Na$_6$PBi in P-6m2 (+0.75% biaxial strain in the (0001) plane) was studied in PET-OMAD-S (machine-learned potential), where its lowest ω$_{opt}$(Γ) (< 0 if imaginary) equals 54.58 cm⁻¹.
MgNb$_2$O$_6$ in P4$_2$/mnm was studied in DFT (PBEsol) (remark: doubtful: it includes the strain energy of another functional's geometry), where its E$_f$ equals -2.76 eV per atom. As measured, MgNb2O6 (Pbcn) has a formation enthalpy of -2576 kJ/mol (powder, DSC heat of reaction of MgO with Nb2O5).